DFT results

Q: What does GGA-PBEsol give for BaCuAuF$_{6}$ in C2, no. 5?
A: The energy of formation is -2.07 eV/atom.

Task: estimate the DD-r2SCANH result for CsYTe$_{2}$ in P6$_{3}$/mmc, no. 194.
Answer: theoretical smallest direct gap 3.208 eV

Q: What does GGA-PBEsol give for Al$_{2}$In$_{2}$N$_{2}$PAs in Pmm2, no. 25 (-1% biaxial strain in the (100) plane)?
A: The lowest optical phonon at the zone centre (negative if imaginary) is 86.28 cm⁻¹.

Q: What does HSE06 hybrid DFT give for Hf$_{2}$N$_{2}$S in Immm, no. 71?
A: The energy of formation is -1.92 eV/atom.

Q: What does GGA-PBEsol give for α-ZnP2 in P43212 (-2.25% uniaxial strain along [001], other dimensions held)?
A: The lowest optical phonon at the zone centre (negative if imaginary) is 57.32 cm⁻¹.

Task: estimate the PBEsol+DMFT result for La$_{2}$Ni$_{8}$AlSi in Immm, no. 71.
Answer: largest lasting moment of a d shell in the paramagnet 0.065 μB, largest instantaneous moment of a d shell 1.009 μB and mass enhancement of the quasiparticles 1.326

Q: What does r2SCAN meta-GGA give for GeSiC in P3m1, no. 156?
A: The resistivity times mean free path, ρλ (along c) is 27.12 10⁻¹⁶ Ω m².

Task: estimate the r2SCAN+D3(BJ)-ATM result for Sc$_{4}$SbTe$_{4}$ in C2/m, no. 12 (-3% uniaxial strain along [001]).
Answer: volume 27.1 Å³/atom

Q: What does r2SCAN meta-GGA give for La$_{2}$AsTe in P4/mmm, no. 123?
A: The elastic constant C13 is 18.22 GPa, the elastic constant C33 is 157.4 GPa, the elastic constant C44 is 22.38 GPa, the Poisson's ratio (Hill average) is 0.265, the longitudinal speed of sound in a polycrystal is 4.254 km/s and the transverse speed of sound in a polycrystal is 2.404 km/s.

Q: What does PET-OMat-S (machine-learned potential) give for NiSiO$_{3}$ in R3c, no. 161?
A: The volume is 8.7 Å³/atom.

Q: What does PBEsol on HSE06 bands+SOC give for AlBP$_{2}$ in R3m, no. 160 (at 3 GPa) (remark: doubtful)?
A: The electron mobility at 300 K (mean over directions) is 552.3 cm²/(V s), the electron mobility at 300 K (in the basal plane) is 474.7 cm²/(V s), the electron mobility at 300 K (along c) is 707.6 cm²/(V s), the hole mobility at 300 K (mean over directions) is 332.1 cm²/(V s), the hole mobility at 300 K (in the basal plane) is 445.7 cm²/(V s) and the hole mobility at 300 K (along c) is 104.8 cm²/(V s).

Task: estimate the r2SCAN meta-GGA result for BaFBr in Pnma, no. 62.
Answer: theoretical smallest direct gap 5.480 eV
In the lab, BaFBr (P4/nmm) shows an optical gap of 7.6 eV (excitation spectrum threshold).

Task: estimate the r2SCAN meta-GGA result for NaBiZr$_{2}$O$_{6}$ in R3, no. 146.
Answer: lowest optical phonon at the zone centre (negative if imaginary) 107.1 cm⁻¹

Q: What does MS0 give for SnHfO$_{3}$ in R$\bar{3}$c, no. 167?
A: The theoretical band gap is 2.22 eV.

Q: What does HSE06 hybrid DFT give for ZnGe$_{4}$O$_{9}$ in C2, no. 5?
A: The theoretical smallest direct gap is 4.115 eV.

Task: estimate the r2SCAN+D4+SOC result for GaSb4As5 in Cm (remark: doubtful).
Answer: mean electron mass 0.59 m_e